DFT results

[EAM (force field)] hexagonal Pt (platinum) [P63/mmc]: cell volume per atom = 15 Å³/atom; vs observed: Pt (Fm-3m): volume = 15.08 Å³/atom (diffraction)
[DFT-HSE06] tetragonal Ga2SbSe4 [I4/m]: cell volume per atom = 27 Å³/atom
[DFT-r2SCAN] 2H-barium nickel trioxide, under biaxial strain of +0.75% in the (10-10) plane: cell volume per atom = 13 Å³/atom; vs observed: unstrained BaNiO3 (P63/mmc): volume = 13.20 Å³/atom (diffraction)
[DFT-PBEsol] In3Ga2P3As2 [Imm2]: cell volume per atom = 24 Å³/atom